Computed values

With HSE03, we obtain for GeSiO4 [#82] a computed minimum direct band gap of 6.478 eV. Calculations on KSe3Br [#160] with HSE06@PBE yield a computed minimum direct band gap of 2.184 eV. Measurements on AlP (F-43m) find a smallest direct gap of 3.56 eV (300 K). Calculations on zinc-blende AlP with GW (G0W0@PBE) yield a computed minimum direct band gap of 4.198 eV. Experiment gives unstrained GeO2 (rutile, P42/mnm) a band gap of 4.68 eV (10 K, optical absorption). Calculations on rutile GeO2 [#136] (-3.6% biaxial strain parallel to (001)) with DFT-HSE06 yield a computed minimum direct band gap of 4.024 eV. With DFT-PBEsol, we obtain for TiSiC2 [#115] (-2.4% biaxial strain parallel to (110)) a computed minimum direct band gap of 0.495 eV. With PBE0, we obtain for LiC [#71] (+1.6% biaxial strain parallel to (001)) a computed minimum direct band gap of 5.454 eV. As measured, In0.5Ga0.5N (alloy, wurtzite, P63mc) has a band gap of 1.75 eV (film, 295 K, optical absorption). With HSE06@PBE, we obtain for InGaN2 [#166] (uniaxially strained by +3% along [0001]) a computed minimum direct band gap of 1.578 eV. Calculations on GaAlAs2 [#115] (in the unit cell of GaAlP2) with GW (G0W0@PBE) yield a computed minimum direct band gap of 1.817 eV. With GW (G0W0@PBE), we obtain for KNa2CuO2 [#107] (at 12 gigapascals) a computed minimum direct band gap of 4.078 eV. With SCAN, we obtain for C40 WSi2 a computed minimum direct band gap of 0.966 eV. In experiments on PtS (P42/mmc), the optical gap is 0.8 eV (tetragonal, B17, polycrystal). Calculations on PtS [P42/mmc] with DFT-PBE yield a computed minimum direct band gap of 0.555 eV. As measured, KBiS2 (alloy, Fm-3m) has a band gap of 1.23 eV (diffuse reflectance). With mBJ, we obtain for KBiS2 [#166] a computed minimum direct band gap of 2.572 eV. Experiment gives ZnTe (P63mc) a band gap of 2.3 eV (nanostructure, micro-photoluminescence of single nanowires at room temperature). With PBEsol+D3(BJ)+SOC, we obtain for hexagonal ZnTe [#186] (at 6 gigapascals) a computed minimum direct band gap of 1.309 eV. With HSE06@PBE, we obtain for SrC2 [#139] (in the unit cell of CaC2) a computed minimum direct band gap of 3.177 eV. With HSE06@PBE, we obtain for Ca3BN3 [P4/mmm] a computed minimum direct band gap of 1.637 eV. With GW (G0W0@PBE), we obtain for LiZnP [#216] a computed minimum direct band gap of 2.402 eV. Measurements on AlAs (F-43m) find a smallest direct gap of 3.13 eV (Γ point). Calculations on zinc-blende AlAs with GW (G0W0@PBEsol) yield a computed minimum direct band gap of 2.901 eV. Calculations on B2AsSb [#115] with PBE0 yield a computed minimum direct band gap of 2.192 eV. Calculations on HfSiC2 [#160] (-1.2% biaxial strain parallel to (0001)) with DFT-HSE06 yield a computed minimum direct band gap of 2.049 eV. Measurements on TlBr (Pm-3m) find a smallest direct gap of 3.05 eV (optical). Calculations on rock-salt TlBr [Fm-3m] with PBE0 yield a computed minimum direct band gap of 3.244 eV. With revTPSS, we obtain for ScAlN2 [#156] a computed minimum direct band gap of 3.031 eV. Calculations on InGaBN3 [#44] with DFT-PBEsol yield a computed minimum direct band gap of 1.050 eV. With GW (G0W0@LDA), we obtain for SrBr2 [#225] (in the unit cell of SrCl2) a computed minimum direct band gap of 6.190 eV. With DFT-HSE06, we obtain for HgZnSe2 [P3m1] a computed minimum direct band gap of 0.819 eV. Experimentally, LiF (Fm-3m) has a band gap of 14.0 eV (approximate value). Calculations on B1 LiF with GW (G0W0@PBE) yield a computed minimum direct band gap of 13.72 eV. With DFT-HSE06, we obtain for MgZnTe2 [#115] (-4.5% biaxial strain parallel to (001)) a computed minimum direct band gap of 2.533 eV. When SrS (NaCl structure, Fm-3m) at ambient pressure is measured, the smallest direct gap is 4.83 eV (2 K, at X). Calculations on rock-salt SrS [#225] (at 1 gigapascals) with HSE06@PBE yield a computed minimum direct band gap of 3.957 eV. Experimentally, unstrained CdCl2 (R-3m) has a band gap of 6.4 eV (single crystal, near-normal-incidence reflectance). Calculations on CdCl2 [#166] (uniaxially strained by +2.4% along [11-20]) with r2SCAN+D3(BJ) yield a computed minimum direct band gap of 4.266 eV. In the lab, unstrained BAs (zinc blende, F-43m) shows a smallest direct gap of 4.12 eV (300 K, spectroscopic ellipsometry). Calculations on c-BAs (+1.5% biaxial strain parallel to (001)) with mBJ yield a computed minimum direct band gap of 3.528 eV. In experiments on BaS (Fm-3m), the smallest direct gap is 3.94 eV (NaCl structure, 2 K, at X). Calculations on rock-salt BaS [#225] with PBE0 yield a computed minimum direct band gap of 4.142 eV. Calculations on GeSi3 [#156] (ε_biax = -3% in the (0001) plane, all other strains zero) with DFT-r2SCAN yield a computed minimum direct band gap of 1.379 eV. Measurements on unstrained InN (wurtzite, P63mc) find a band gap of 0.7 eV (298 K, approximate). With HSE06+D3(BJ), we obtain for wurtzite InN (ε_biax = -2.4% in the (0001) plane, all other strains zero) a computed minimum direct band gap of 0.839 eV.